Calculated properties

HfZrTi2O8 [C222], +1.6% uniaxial strain along [001] by GGA-PBEsol => lattice parameter along the a axis 5.448 Å, b lattice parameter 10.03 Å, c lattice constant 5.580 Å, ρ 5.376 g/cc, mean nearest-neighbor separation 1.980 Å, shortest Zr nearest-neighbour distance 2.032 Å
Mg3ZnO4 [Cmmm] by optB88-vdW => V/N 10 Å³ per atom
Cs3BrI2 [P4/mmm] by HSE => calculated lowest direct band-gap energy E_dir 5.072 eV
Co3NiFe4 [Im-3m] by EAM (force field) => K0 172 GPa
TiPt2Se6 [P-3m1], -1.2% uniaxial strain along [1-100] by GFN1-xTB (tight binding) => V/N 19 Å³ per atom
YB6 [Pm-3m], +2.25% biaxial strain in the (111) plane by r²SCAN => N(E) within ~0.2 eV of EF 0.118 states/eV per atom, E_strained − E_unstrained 6.053 meV/atom, average in-plane stress (tensile positive) 4.622 GPa
FeZn3Ge2O8 [P2_1/c] by PBE+U => largest atomic spin magnetic moment 3.750 μ_B
Ge7Sn [P3m1], -3% biaxial strain in the (0001) plane by GFN1-xTB (tight binding) (remark: without LO-TO splitting) => maximum zone-center phonon frequency (no LO-TO splitting) 254 1/cm; vs experiment: Ge0.875Sn0.125 (alloy, diamond cubic, biaxially strained, Fd-3m): highest zone-centre phonon = 295 cm⁻¹ (film, 125 K, Raman spectroscopy)
cubic Heusler Ni2MnGa, +1.5% uniaxial strain along [111], other dimensions held by GGA-PBEsol => N(E) within ~0.2 eV of EF 0.678 states/eV per atom, average band velocity magnitude at EF 4.252 10⁵ m/s, spin polarization near EF -32.52 %, largest atomic spin magnetic moment 3.327 μ_B, E_strained − E_unstrained 2.628 meV/atom, uniaxial stress σ (positive in tension) 4.818 GPa; vs experiment: unstrained Ni2MnGa (L2_1 austenite, Fm-3m): ordered moment = 3.84 μB (for Mn, neutron diffraction)
GeBi2Te4, two-dimensional (2D) nanosheet by MACE-MPA-0 (machine-learned potential) => wavenumber of the lowest-lying optical phonon at the Brillouin zone centre (negative if imaginary) 27.56 1/cm
ZrTiNbN3 [P3m1] by PET-OMat-S (machine-learned potential) => formation energy -1.5 eV/atom
InGaAsSb [Pmm2], +3% biaxial strain in the (001) plane by LAK => E_strained − E_unstrained 11.90 meV/atom, average in-plane stress (tensile positive) 2.055 GPa
InGaCuO4 [R3m], +1.5% uniaxial strain along [11-20], other dimensions held by GGA-PBE => net magnetization 0.1 μB/atom
Fe2Co2Au3 [I4mm], on the lattice of Fe2Co2Ni3 by GGA-PBE => net magnetization 1.1 μB/atom
Li2TaNbO6 [R3], -1% biaxial strain in the (0001) plane by GGA-PBEsol => lattice parameter along the a axis 5.149 Å, c lattice constant 14.23 Å, ρ 5.849 g/cc, mean nearest-neighbor separation 1.938 Å, shortest Nb nearest-neighbour distance 1.889 Å, longest Nb–X distance (X = first-shell neighbor) 2.105 Å
Pb2SSe, two-dimensional (2D) nanosheet, +4% uniaxial strain along a shortest lattice vector by HSEsol => calculated lowest direct band-gap energy E_dir 1.703 eV
SnGeSeS3 [P1] by GGA-PBEsol => average electron effective mass 0.29 m0
PdPtGe2 [P4mm] by GGA-PBEsol => calculated bandgap 0.0 eV
WSeTe, two-dimensional (2D) nanosheet by HSE => E_vac − E_CBM 3.2 eV
Co2Rh [I4/mcm], on the lattice of Co2Cu by GGA-PBEsol => N(E) within ~0.2 eV of EF 1.174 states/eV per atom, spin polarization near EF -20.54 %, largest atomic spin magnetic moment 1.595 μ_B
Mg3CdO4 [Pm-3m] by LDA => Voigt–Reuss–Hill shear modulus 95.81 GPa, Hill Young's modulus EH 241.6 GPa, elastic stiffness constant C11 281.7 GPa, elastic stiffness constant C12 111.5 GPa, elastic stiffness constant C44 103.7 GPa
Hf2N2Se [P-3m1] by GGA-PBEsol => Debye temperature from elastic constants 392.1 K
Cs2AuAsCl6 [P4/mmm] by PET-MAD-S 1.6 (machine-learned potential) => elastic stiffness constant C44 8.70 GPa
InGa2Al2P5 [Imm2] by PET-OMat-S (machine-learned potential) => V/N 22 Å³ per atom
KV3Ge2O9 [P6_3/mmc] by r²SCAN => net magnetization 0.4 μB/atom
ZrPtNi2Si4 [Pm] by SevenNet-l3i5 (machine-learned potential) (remark: doubtful: it relaxed to a cell whose proportions differ from the given one's by over 8%) => K0 149 GPa
Ge2Si [Imm2] by GFN1-xTB (tight binding) => V/N 24 Å³ per atom
Mg3Ag2Se4 [P-43m] by PBE+D3(BJ) => K0 49 GPa
rocksalt LiF, +0.8% uniaxial strain along [001] by HSE06@PBE => calculated lowest direct band-gap energy E_dir 11.41 eV; vs experiment: unstrained LiF (Fm-3m): band gap = 14.2 eV
SnSSe [Cm], -1% biaxial strain in the (001) plane by r²SCAN+D3(BJ) (remark: doubtful: the k-points may have missed a band edge, or a crossing of bands) => average electron effective mass 0.37 m0
BaMn2SbBi [P3m1] by MACE-MPA-0 (machine-learned potential) => elastic stiffness constant C44 12.08 GPa
Pd4Au3Ag2Sn3 [P-3m1], -1.2% biaxial strain in the (11-20) plane by r²SCAN => strain component in the direction normal to (11-20) 1.458 %